First-principles data

| Crystal | Symmetry | System | Method | Bulk modulus [GPa] | lab value |
|---|---|---|---|---|---|
| Nb2 O8 Rb3 Sc1 | P-3m1 | - | r2SCAN+rVV10 | 51 | - |
| Ta3AlC2 | P63/mmc | - | DFT-r2SCAN | 238 | - |
| B2 O6 Ti1 Tl2 | R-3 | without spin polarization | r2SCAN+rVV10 | 37 | - |
| Mn3 Na2 O7 | P-1 | - | r2SCAN+U | 92 | - |
| Ti4ON3 | Pm-3m | - | DFT-PBE | 265 | - |
| Ti2CrH6 | I4/mmm | - | DFT-PBE | 157 | - |
| Er1 Fe4 P2 | P42/mnm | without spin polarization | DFT-r2SCAN | 225 | - |
| Ca1 Ga4 Ir4 | P4/mmm | - | DFT-r2SCAN | 160 | - |
| GdBi (gadolinium bismuthide) | Fm-3m | - | DFT-r2SCAN | 56 | - |
| Hg3 O6 W1 | P-1 | - | r2SCAN+rVV10 | 42 | - |
| Ba1 Ge2 Ir1 Pt1 | P4/nmm | - | DFT-r2SCAN | 67 | - |
| La2IrAs2 | P63/mmc | - | DFT-r2SCAN | 97 | - |
| YAuAl | P-62m | no spin | DFT-r2SCAN | 101 | - |
| C2 Mo1 V1 | P63/mmc | - | DFT-r2SCAN | 321 | - |
| alpha-Ga2O3 | R-3c | - | r2SCAN+rVV10 | 240 | bulk modulus = 220 GPa (powder, synchrotron X-ray diffraction in a diamond-anvil cell) |
| TbB3O6 (terbium metaborate) | P21 | - | DFT-PBE | 135 | - |
| B4 Nb1 W5 | Pmm2 | without spin polarization | DFT-r2SCAN | 333 | - |
| Cu3 Mg2 Si1 | P63/mmc | - | DFT-PBE | 100 | - |
| BaCeO3 (barium cerate) | R-3 | - | DFT-r2SCAN | 88 | - |
| Tl2Cu2SiSe4 | Ibam | - | r2SCAN+rVV10 | 40 | - |
| Co1 Si1 Y1 | P4/nmm | without spin polarization | DFT-r2SCAN | 85 | - |
| L12 FePd3 | - | - | DFT-r2SCAN | 187 | bulk modulus = 183 GPa (atomically ordered cubic (Cu3Au type), high-pressure powder neutron diffraction) |
| Ir3 La1 Os1 Y1 | R-3m | - | DFT-r2SCAN | 198 | - |
| NaTl2SbTe4 | I-42m | - | r2SCAN+rVV10 | 21 | - |
| Cl1 F5 Sc2 | Imm2 | - | r2SCAN+rVV10 | 31 | - |
| SrMoO4 (strontium molybdate) | I222 | - | DFT-r2SCAN | 66 | SrMoO4 (scheelite, I41/a): bulk modulus = 71 GPa (powder, 300 K, high-pressure x-ray diffraction) |
| Bi1 Cs2 O4 Sb1 | C2 | - | r2SCAN+rVV10 | 28 | - |
| TaOsIrZn | F-43m | - | DFT-PBE | 258 | - |
| Eu1 Ga1 Pd1 Sn1 | Cmc21 | - | DFT-r2SCAN | 56 | - |
| Ag1 Mg1 Yb1 | Pnma | - | DFT-r2SCAN | 48 | - |
| Ca1 Ce1 O8 V2 | I-4m2 | - | DFT-r2SCAN | 119 | - |
| Al1 C2 Li1 O6 | R-3 | - | DFT-r2SCAN | 88 | - |